{"formula": "Ti3Mn", "sg": "Immm", "xc": "r2SCAN meta-GGA", "density of states within about 0.2 eV of the Fermi level [states/eV per atom]": 0.710, "mean Fermi velocity [10⁵ m/s]": 3.094}
{"formula": "B2Ga2P3Sb", "sg": "No. 160", "case": "in the unit cell of Al2B2P3Sb", "xc": "PET-OMAD-S (machine-learned potential)", "lowest optical phonon at the zone centre (negative if imaginary) [cm⁻¹]": 63.63}
{"formula": "AlBAsSb", "sg": "Pmm2", "case": "+1.5% uniaxial strain along [001]", "xc": "rSCAN", "density of states within about 0.2 eV of the Fermi level [states/eV per atom]": 0.043}
{"formula": "CaHfPt2Ti", "sg": "No. 119", "xc": "DFT (PBEsol)", "bulk modulus [GPa]": 122}
{"formula": "O2Zr", "sg": "No. 137", "xc": "DFT (PBEsol)", "volume [Å³ per atom]": 11.1, "experiment": "volume = 11.13 Å³/atom (diffraction)"}
{"formula": "CaPtRuSi2", "sg": "No. 119", "xc": "HSE06 hybrid DFT", "bulk modulus [GPa]": 140}
{"formula": "SrMgSi3", "sg": "I-4m2", "xc": "r2SCAN meta-GGA", "formation energy [eV per atom]": -0.15}
{"formula": "NTi2Zr", "sg": "No. 65", "xc": "DFT (PBEsol)", "lowest optical phonon at the zone centre (negative if imaginary) [cm⁻¹]": 177.1, "electron-phonon coupling constant λ": 0.202, "electrons' mean free path at 300 K [nm]": 11.26}
{"formula": "IrPtAl2", "sg": "Fm-3m", "xc": "DFT-LDA", "volume [Å³ per atom]": 13.7}
{"formula": "Hf4N4Zr", "sg": "No. 87", "xc": "r2SCAN meta-GGA", "bulk modulus [GPa]": 238}
{"formula": "MgO2Zn", "sg": "No. 129", "case": "at 8 GPa", "xc": "rMS-RPBEl", "calculated band gap [eV]": 2.25, "experiment": "MgO2Zn (alloy, P63mc): band gap = 4.5 eV (film)"}
{"formula": "FeGa2S4", "sg": "No. 111", "xc": "HSE06 hybrid DFT", "remark": "not the ground state", "largest spin moment on one atom [μB]": 3.540}
{"formula": "H5KNa2Zn", "sg": "No. 71", "case": "ε_biax = -1.5% in the (001) plane", "xc": "r2SCAN meta-GGA", "remark": "without LO-TO splitting", "highest zone-center phonon frequency [cm⁻¹]": 1350}
{"formula": "Co2Fe3", "sg": "C2/m", "xc": "PBEsol+SOC", "net magnetic moment [μB per atom]": 2.22}
{"formula": "YTeBr", "sg": "Pmmn", "case": "+2% biaxial strain in the (001) plane, other dimensions held", "xc": "SOGGA11", "calculated band gap [eV]": 1.72}
{"formula": "Bi3IO4", "sg": "No. 123", "xc": "BEEF-vdW", "elastic constant C13 [GPa]": 27.96, "elastic constant C33 [GPa]": 69.33, "elastic constant C44 [GPa]": 18.97, "Poisson's ratio (Hill average)": 0.282, "longitudinal speed of sound in a polycrystal [km/s]": 3.417, "transverse speed of sound in a polycrystal [km/s]": 1.882}